{"compound": "ordered Mg0.5Zn0.5S", "space_group": "P-4m2", "method": "r2SCAN+rVV10", "theoretical smallest valence-to-conduction band separation at the same k-point [eV]": 3.21}
{"compound": "zirconium monoarsenide (ZrAs)", "space_group": "Fm-3m", "method": "r²SCAN", "r2SCAN Fermi-surface spread of the superconducting gap Δ_k, including any spin-orbit correction [%]": 68, "defect-free London length λ_L calculated with r2SCAN, including the spin-orbit correction if any [nm]": 45, "ξ_clean (r²SCAN, incl. spin-orbit coupling correction, if any) [nm]": 72, "r2SCAN λ⟨ω²⟩ with spin-orbit correction where applied [meV²]": 196, "logarithmic average phonon frequency ω_log in r2SCAN, including any spin-orbit correction [meV]": 12.5, "superconducting thermodynamic critical field B_c at T = 0 K [mT]": 77}
{"compound": "In11S16", "space_group": "P-4m2", "system": "(111) surface", "method": "r2SCAN+rVV10", "surface formation energy [J/m²]": 0.50}
{"compound": "NiMn2Te4", "space_group": "Fd-3m", "system": "double counting: fixed, kelvin: 600, wavelength: 532", "method": "r2SCAN+DMFT at 600 K with no U on the anions and a fixed double counting, paramagnetic, from the conductivity under 0.5 eV", "DMFT plasma frequency from the optical conductivity below 0.5 eV [eV]": 3.34}
{"compound": "HfVIr", "space_group": "Cmcm", "system": "spin-orbit: if heavy", "method": "Ziman's formula (on r2SCAN's electron-phonon coupling, with PBEsol's spin-orbit correction)", "phonon-limited (1/ρ)(dρ/dT) at T = 300 K [% per K]": 0.372}
{"compound": "YPt3Ge", "space_group": "P4mm", "method": "the Boltzmann equation for a metal (r2SCAN, scaled by Ziman's formula, with PBEsol's spin-orbit correction)", "Ziman resistivity ρ_e-ph at T = 77 K (r²SCAN plus SOC correction, if any) [μΩ-cm]": 4.24}
{"compound": "Al2SnTe", "space_group": "I-42d", "system": "temperature: 300, mass of: Al, mass: 69.7", "method": "Boltzmann equation in r2SCAN+rVV10, with Al's mass set to 69.7", "share of κ_lat due to interband phonon tunnelling at 300 K (r2SCAN, Boltzmann equation, mass substitution on one element) [%]": 1.32, "r2SCAN BTE 4ph share of heat-carrying phonon scattering at T = 300 K with mass substitution on one element [%]": 12.6, "mean free path above which phonons carry half of the heat at 300 K (Boltzmann transport equation, r²SCAN, altered mass for one element) [nm]": 215.0, "κ_ph,a (300 K, r2SCAN BTE, modified mass for one atomic species) [W/m·K]": 12.93, "r2SCAN lattice thermal conductivity κ_lat in the b direction at 300 K from the Boltzmann transport equation with one element's mass altered [W/m·K]": 12.93, "c-axis lattice thermal conductivity at 300 K from the Boltzmann transport equation in r2SCAN with the atomic mass of one element altered [W/m·K]": 11.37}
{"compound": "NbMnGe", "space_group": "P-62m", "system": "(10-11) slab", "method": "r²SCAN", "surface formation energy [J/m²]": 2.10}
{"compound": "HgSn2As2", "space_group": "R-3m", "system": "(01-12) slab", "method": "r2SCAN+rVV10", "E_vac − E_F [eV]": 4.55}
{"compound": "Ta3O7F", "space_group": "Cmmm", "method": "r²SCAN", "ρ [g/cc]": 7.17, "energy relative to the most stable decomposition products [meV/atom]": 69, "E_coh per atom [eV atom⁻¹]": 7.15}
{"compound": "SrMgAg2", "space_group": "Pnma", "method": "r²SCAN", "theoretical electronic band gap [eV]": 0.00}
{"compound": "MgFe6Ge6", "space_group": "P6/mmm", "method": "Meep, on r2SCAN", "ER of the wire-grid polarizer (WGP) at 365 nm [dB]": 40.6, "WGP transmission T (λ = 365 nm) [%]": 63}
{"compound": "Ba3IrAu", "space_group": "P21/m", "method": "optB86b-vdW", "ΔE_f [eV atom⁻¹]": -0.41}
{"compound": "Sc4Se3S2", "space_group": "C2/m", "method": "r2SCAN+rVV10", "ΔE_f [eV atom⁻¹]": -2.06}
{"compound": "Bi4O5Cl2", "space_group": "P21/c", "method": "r2SCAN+rVV10", "G [GPa]": 17, "modulus of elasticity [GPa]": 43}
{"compound": "TiP2", "space_group": "Pnma", "method": "r²SCAN", "ΔE_f [eV atom⁻¹]": -0.88}
{"compound": "Ga2TeSe2", "space_group": "I41md", "method": "r2SCAN+rVV10", "mean atomic volume [Å³/atom]": 28.3, "lab value": "volume 28.26 Å³/atom (diffraction)"}
{"compound": "antiperovskite Ca3BiN", "space_group": "Pm-3m", "method": "r2SCANh", "mean atomic volume [Å³/atom]": 23.3, "lab value": "volume 23.36 Å³/atom (diffraction)"}
{"compound": "NiRh3", "space_group": "P63/mmc", "method": "r²SCAN", "current spin polarization (I_maj − I_min)/(I_maj + I_min) [%]": -8, "lowest plasma frequency ω_p along any direction [eV]": 5.39, "largest plasma energy ħω_p along any direction [eV]": 5.75, "resistivity–MFP product [10⁻¹⁶ Ω m²]": 7.0, "(ρλ)_min (best transport axis) [10⁻¹⁶ Ω m²]": 6.9, "ρ × λ (worst-case axis) [10⁻¹⁶ Ω m²]": 7.1}
{"compound": "RbMg4P3", "space_group": "P4/mmm", "system": "(001) slab", "method": "r2SCAN+rVV10", "remark": "may be polar", "surface formation energy [J/m²]": 0.93}
{"compound": "Sr3LaFe2Ta2O12", "space_group": "P1", "method": "r²SCAN", "net spin moment [μ_B/atom]": 0.00}
{"compound": "Y2Se", "space_group": "Cmcm", "system": "(001) slab", "method": "r²SCAN", "E_vac − E_F [eV]": 3.27}
{"compound": "galaxite (manganese aluminum oxide)", "method": "r²SCAN", "phonon mean free path at 50% cumulative lattice thermal conductivity at 300 K (BTE, r2SCAN) [nm]": 47.4, "four-phonon scattering fraction for heat-carrying modes at 300 K from the Boltzmann transport equation with r2SCAN [%]": 3.0}
{"compound": "NaTiF4", "space_group": "Pbcn", "method": "r2SCAN+U", "wavenumber of the lowest optical phonon at the Γ point [cm-1]": 47}
{"compound": "Mg2HgZn2Se5", "space_group": "I-4m2", "method": "HSE", "theoretical smallest valence-to-conduction band separation at the same k-point [eV]": 1.92}
{"compound": "Mg3Ga2S6", "space_group": "R3", "method": "HSE", "theoretical smallest valence-to-conduction band separation at the same k-point [eV]": 3.19, "ρ [g/cc]": 2.63, "energy relative to the most stable decomposition products [meV/atom]": 44}
{"compound": "ScAsO3", "space_group": "R3m", "method": "G0W0 from r2SCAN", "theoretical difference between the direct and fundamental G0W0 band gaps without excitonic effects [eV]": 0.32}
{"compound": "Ta3SiN2", "space_group": "P63/mmc", "system": "(10-10) surface", "method": "r²SCAN", "surface formation energy [J/m²]": 1.40}
{"compound": "KCo2N2", "space_group": "I4/mcm", "method": "LDA", "mean atomic volume [Å³/atom]": 15.8}
{"compound": "PdAgTl", "space_group": "P63/mmc", "method": "r2SCAN+rVV10", "G [GPa]": 20, "modulus of elasticity [GPa]": 57}
{"compound": "orthorhombic BaI2", "space_group": "Pnma", "system": "(012) surface", "method": "r2SCAN+rVV10", "surface formation energy [J/m²]": 0.35}
{"compound": "ordered MgSnAs0.5P1.5", "space_group": "C2", "system": "(11-1) slab", "method": "r2SCAN+rVV10", "surface formation energy [J/m²]": 0.87}